Calculated properties

compound, space group, system, method, volume [Å³ per atom], lab value
λ-tantalum pentoxide, -, -, DFT (r2SCAN), 12, Ta2O5 (Pmmm): volume 12.73 Å³/atom (diffraction)
As2Se3, P21/c, -, r2SCAN+D4, 29, As2Se3 (C2/m): volume 23.13 Å³/atom (diffraction)
Ag4PbMg7Ga4Se16, P-4, -, DFT (r2SCAN), 26, -
Ti2Sn2N, R-3m, -, DFT (r2SCAN), 17, -
BaSr3In2O6Cl2, P2_1, -, r2SCAN+rVV10, 18, -
VP2O7, I2_12_12_1, -, r2SCAN+U, 13, VP2O7 (P21): volume 12.38 Å³/atom (diffraction)
LiTaMoO6, P-42_1m, -, hybrid DFT (HSE06), 11, -
Na2CaRu4P4, I4/mmm, -, DFT (r2SCAN), 17, -
PrNb3O9, Pna2_1, -, DFT (r2SCAN), 12, "PrNb3O9 (P21/c): volume 12.84 Å³/atom (293 K, diffraction)"
GaO (gallium monoxide), C2/m, nonmagnetic calculation, DFT (r2SCAN), 14, -
CsGaS3, P21/c, -, DFT (r2SCAN), 30, -
MgBe4Te5, Cmc21, -, r2SCAN+rVV10, 24, -
TaNbWOs, F-43m, -, DFT (r2SCAN), 16, -
beta-indium(III) selenide, -, -, DFT (r2SCAN), 27, volume 27.85 Å³/atom (diffraction)
NiTi11O24, Cmmm, -, r2SCAN+U, 10, -
face-centered cubic lead, -, -, DFT (r2SCAN), 31, volume 30.32 Å³/atom (diffraction)
Nd2MgAg2, P4/mbm, -, DFT (r2SCAN), 26, -
Ru4Ir6Sb11Te9, P1, -, r2SCAN+rVV10, 22, -
Si2S3, P-31m, -, r2SCAN+rVV10, 23, -
CoP (cobalt monophosphide), P2_1/c, -, DFT (r2SCAN), 12, CoP (Pnma): volume 11.66 Å³/atom (diffraction)
La5Al3Ge3O18, P-1, -, hybrid DFT (HSE06), 11, -
RbNaTa2O6, P4/mmm, -, DFT (r2SCAN), 13, -
KNb24C12O8, P-3m1, -, DFT (r2SCAN), 14, -
AgAl2AsS2, Cmc2_1, -, DFT (r2SCAN), 22, -
Sc5PdGe2, Cmcm, -, DFT (r2SCAN), 20, -
Mn2Al3, P4_132, -, DFT (r2SCAN), 14, -
AgAuIn2S4, I-42m, -, r2SCAN+rVV10, 24, -
La6PtGa2, P-62m, -, DFT (r2SCAN), 30, -
CaIr2Ge2, I4/mmm, -, DFT (r2SCAN), 18, -
Mn5GeSi2, Cmcm, -, DFT (r2SCAN), 13, -
Ba15BiCu8W8O48, Pm, -, r2SCAN+U, 14, -
CsHf10RhZn3Bi4, P4mm, -, DFT (r2SCAN), 25, -